{"compound": "yttrium nickel antimonide YNiSb", "space_group": "F4̄3m", "system": "(001) plane strained biaxially by -1.6%", "method": "SCAN", "E(ε) − E(0) [meV per atom]": 8.707, "direction-averaged in-plane stress σip (positive for tension) [GPa]": -4.151}
{"compound": "MnCo3", "space_group": "P4/mmm", "method": "r2SCAN", "net spin moment [μB per atom]": 2.21, "experiment": "Co0.75Mn0.25 (alloy, Fm-3m): saturation moment per atom = 0.5 μB (magnetisation)"}
{"compound": "indium tin sulfide In₂SnS₄", "space_group": "Cmcm", "method": "MS-B86bl", "theoretical lowest direct bandgap [eV]": 1.000}
{"compound": "VCoGe2", "space_group": "P4/nmm", "system": "+1% biaxial strain in the (001) plane, other dimensions held", "method": "r2SCAN", "nearest-neighbor distance averaged over all atoms [angstrom]": 2.482, "distance from cobalt to the closest atom in its first coordination shell [angstrom]": 2.328, "largest Co–ligand distance in the first coordination shell [angstrom]": 2.800}
{"compound": "cesium potassium sulfide CsK₃S₂", "space_group": "P4̄m2", "system": "cell parameters taken from CsRb₃S₂", "method": "HSE06", "conduction-band effective mass [m₀]": 0.37}
{"compound": "tin sulfide SnS₂", "space_group": "R3̄m", "system": "biaxially strained by +1.5% in the (101̄0) plane, cell otherwise fixed", "method": "r2SCAN+rVV10", "theoretical VBM–CBM gap [eV]": 1.60, "experiment": "unstrained SnS2 (CdI2 type, P-3m1): band gap = 2.22 eV (single crystal, 300 K, indirect, allowed transitions, optical absorption)"}
{"compound": "intermetallic Co₂Pd₃Ni₄", "space_group": "C2/m", "method": "PBEsol", "cell parameter a [angstrom]": 10.80, "lattice constant b [angstrom]": 3.612, "unit-cell parameter c [angstrom]": 5.775, "mass per unit volume [g/cc]": 10.39, "nearest-neighbor distance averaged over all atoms [angstrom]": 2.466, "∠(a, c) of the conventional cell [deg]": 107.6}
{"compound": "rubidium silver lanthanum chloride Rb₂AgLaCl₆", "space_group": "Fm3̄m", "system": "(110) plane strained biaxially by +0.75%", "method": "PBEsol", "mean atomic volume [Å³ per atom]": 31.4}
{"compound": "intermetallic TiPd₂In", "space_group": "P4/mmm", "method": "HSE12s", "mean atomic volume [Å³ per atom]": 16.6}
{"compound": "half-Heusler BiNiTb", "method": "PBEsol", "mass per unit volume [g/cc]": 10.83, "nearest-neighbor distance averaged over all atoms [angstrom]": 2.769, "cell parameter a [angstrom]": 6.395, "mean Tb-site bond distance (CN = 4) [angstrom]": 2.769, "experiment": "a = 6.413 Å (polycrystal, powder X-ray diffraction)"}
{"compound": "rhodium manganese arsenide Rh₃MnAs₄", "space_group": "Pm", "method": "AM05", "D(E) averaged from about 0.2 eV below to about 0.2 eV above EF [states/eV per atom]": 0.421, "electron spin polarization in an energy window around EF [%]": -5.03, "largest single-site spin moment (m_max) [μB]": 1.315}
{"compound": "intermetallic PtCu₆In", "space_group": "P6̄m2", "method": "r2SCAN", "mean atomic volume [Å³ per atom]": 13.1}
{"compound": "CMn₂P₂Sr₂", "space_group": "C2/m", "method": "PET-OMat-S (machine-learned potential)", "heat of formation [eV per atom]": -0.66}
{"compound": "AgH₆Sb", "space_group": "P4/mmm", "system": "ordered P4/mmm structure with 33% unlike-atom pairs", "method": "r2SCAN", "mass per unit volume [g/cc]": 3.732, "nearest-neighbor distance averaged over all atoms [angstrom]": 1.848}
{"compound": "intermetallic YFe₂Al₂", "space_group": "I4/mmm", "method": "PBEsol+SOC", "theoretical VBM–CBM gap [eV]": 0.00}
{"compound": "lithium cadmium nitride Li₄CdN₂", "space_group": "C2/m", "system": "(0001) plane strained biaxially by -2.4%", "method": "PBEsol", "mean atomic volume [Å³ per atom]": 10.5}
{"compound": "titanium vanadium platinum sulfide TiVPtS₆", "space_group": "Cm", "system": "biaxially strained by -3% in the (010) plane, cell otherwise fixed", "method": "BEEF-vdW", "net spin moment [μB per atom]": 0.11}
{"compound": "intermetallic RuAl₃", "space_group": "P6₃/mmc", "method": "PBEsol+DMFT", "largest screened d-shell local moment in the paramagnetic phase [μB]": 0.042, "largest instantaneous d-electron local moment [μB]": 1.359, "m*/m_band": 1.052}
{"compound": "Se₂Te", "space_group": "R3̄m", "method": "r2SCAN+D3(BJ)", "cell parameter a [angstrom]": 3.938, "unit-cell parameter c [angstrom]": 36.89, "mass per unit volume [g/cc]": 5.744, "nearest-neighbor distance averaged over all atoms [angstrom]": 2.817}
{"compound": "intermetallic Ti₂W₅", "space_group": "C2/m", "system": "uniaxial strain ∥ [010]: +0.8%", "method": "r2SCAN", "D(E) averaged from about 0.2 eV below to about 0.2 eV above EF [states/eV per atom]": 0.775, "E(ε) − E(0) [meV per atom]": 0.863, "uniaxial stress σ (positive in tension) [GPa]": 2.428}
{"compound": "lutetium cobalt nickel silicide Lu₂Co₃NiSi₄", "space_group": "C222", "method": "PET-OMat-S (machine-learned potential)", "mean atomic volume [Å³ per atom]": 14.3}
{"compound": "C₄OSn₅", "space_group": "R3̄m", "method": "r2SCAN", "D(E) averaged from about 0.2 eV below to about 0.2 eV above EF [states/eV per atom]": 0.182, "elastic stiffness constant C11 [GPa]": 279.5, "elastic stiffness constant C12 [GPa]": 81.82, "elastic stiffness constant C13 [GPa]": 54.87, "elastic stiffness constant C33 [GPa]": 282.0, "elastic stiffness constant C44 [GPa]": 18.75}
{"compound": "rubidium copper fluoride RbCuF₆", "space_group": "R3̄", "system": "cell parameters taken from CsCuF₆", "method": "PBEsol", "GH [GPa]": 2.58, "aggregate Young's modulus Y (VRH) [GPa]": 6.85, "elastic stiffness constant C11 [GPa]": 10.85, "elastic stiffness constant C12 [GPa]": 4.62, "elastic stiffness constant C13 [GPa]": 4.33, "elastic stiffness constant C33 [GPa]": 12.60}
{"compound": "Ta4SnC2As", "space_group": "P-6m2", "method": "HSE06", "incompressibility [GPa]": 212}
{"compound": "intermetallic Co₃NiAl₆", "space_group": "Amm2", "method": "PET-OMat-S (machine-learned potential)", "remark": "without LO-TO splitting", "top zone-centre optical mode [1/cm]": 394}
{"compound": "Ta3WO6", "space_group": "R3", "method": "TM", "D(E) averaged from about 0.2 eV below to about 0.2 eV above EF [states/eV per atom]": 0.555}
{"compound": "lanthanum iron aluminum oxide La₂FeAlO₆", "space_group": "P4/mmm", "method": "PBEsol", "remark": "doubtful", "heat of formation [eV per atom]": -2.90}
{"compound": "NaCl-type CsF", "method": "GW (G0W0 from PBE)", "theoretical VBM–CBM gap [eV]": 8.32, "experiment": "band gap = 9.9 eV"}
{"compound": "MgHg2S3", "space_group": "Cc", "method": "r2SCAN", "theoretical VBM–CBM gap [eV]": 1.03}
{"compound": "As₂F₂O₆Zr", "space_group": "P3̄m1", "system": "+2.4% [0001] uniaxial strain, lateral dimensions fixed", "method": "evGW0@r2SCAN", "theoretical VBM–CBM gap [eV]": 7.35}
{"compound": "Mg₂N₄SiSn", "space_group": "I4̄2m", "system": "pressure: 4.5 GPa", "method": "optB88-vdW", "conduction-band effective mass [m₀]": 0.26}
{"compound": "IOSc", "space_group": "C2/m", "method": "HSE06+D3(BJ)", "conduction-band effective mass [m₀]": 1.31}